{"formula": "LiRh2Ga", "sg": "Fm-3m", "xc": "r2SCAN", "formation energy [eV/atom]": -0.55}
{"formula": "trigonal Pt2In3", "sg": "P-3m1", "xc": "r2SCAN", "density [g/cm³]": 12.13, "energy above competing phases [meV/atom]": 14, "cohesive energy [eV/atom]": 4.31, "states at Fermi level [per eV per atom]": 0.20}
{"formula": "tetragonal SrVO2N", "sg": "P4mm", "xc": "HSE06, on the structure from r2SCAN, of the electrons alone, at long wavelengths", "refractive index in HSE06": 2.275, "birefringence in HSE06": 0.124}
{"formula": "rhombohedral Sr3SnI8", "sg": "R-3m", "xc": "r2SCAN+rVV10", "remark": "without LO-TO splitting", "highest zone-center phonon [cm-1]": 161}
{"formula": "cubic Cs2LiAlCl6", "sg": "Fm-3m", "xc": "r2SCAN", "volume [Å³/atom]": 25.8}
{"formula": "orthorhombic Cs2HgS2", "sg": "Ibam", "xc": "r2SCAN+rVV10", "computed band gap [eV]": 2.21}
{"formula": "orthorhombic gallium arsenate", "sg": "C222_1", "xc": "HSE06", "volume [Å³/atom]": 15.8, "experiment": "GaAsO4 (P3121): volume 13.61 Å³/atom (173 K, diffraction)"}
{"formula": "orthorhombic Zr3TcOs2", "sg": "Cmcm", "xc": "r2SCAN", "remark": "the magnetic order is undecided", "magnetic moment [μB/atom]": 0.05}
{"formula": "tetragonal Ta3Si2", "sg": "P4/mbm", "xc": "r2SCAN, for the best-conducting or the mean polarisation", "remark": "above a zero of ε1 at 1.36 eV that is too damped to count", "energy of the lowest plasmon for the best-conducting or the mean polarisation [eV]": 21.29}
{"formula": "cubic Ti2WAl", "sg": "Fm-3m", "xc": "r2SCAN", "formation energy [eV/atom]": -0.27}
{"formula": "hexagonal SrPa2Pt3P3", "sg": "P-6m2", "xc": "r2SCAN", "volume [Å³/atom]": 20.0}
{"formula": "D022 vanadium trialuminide", "sg": "I4/mmm", "xc": "r2SCAN", "spin polarisation of the current, negative for the minority spin [%]": 0.0, "lowest plasma frequency of any direction [eV]": 1.09, "highest plasma frequency of any direction [eV]": 1.29, "resistivity times mean free path [10⁻¹⁶ Ω m²]": 89.4, "resistivity times mean free path, along the best axis [10⁻¹⁶ Ω m²]": 66.8, "resistivity times mean free path, along the worst axis [10⁻¹⁶ Ω m²]": 107.6}
{"formula": "orthorhombic CaPdSn", "sg": "Pnma", "xc": "r2SCAN, for the best-conducting or the mean polarisation", "remark": "above a zero of ε1 at 2.07 eV that is too damped to count", "energy of the lowest plasmon for the best-conducting or the mean polarisation [eV]": 12.66}
{"formula": "cubic Li12BaSn", "sg": "Fm-3c", "xc": "r2SCAN", "width of the hyperbolic range of photon energy [eV]": 0.00, "chroma C*": 18, "lightness L*": 87, "redness a*": 3, "yellowness b*": 18, "least plasma energy over polarisations [eV]": 2.80}
{"formula": "LuSi2", "sg": "P6/mmm", "xc": "r2SCAN+rVV10", "density [g/cm³]": 7.21, "energy above competing phases [meV/atom]": 136, "cohesive energy [eV/atom]": 5.20, "states at Fermi level [per eV per atom]": 0.59, "experiment": "LuSi2 (phase not stated): density 7.81 g/cm³ (X-ray density)"}
{"formula": "orthorhombic ZrRhSi", "sg": "Pnma", "xc": "r2SCAN", "volume [Å³/atom]": 16.0}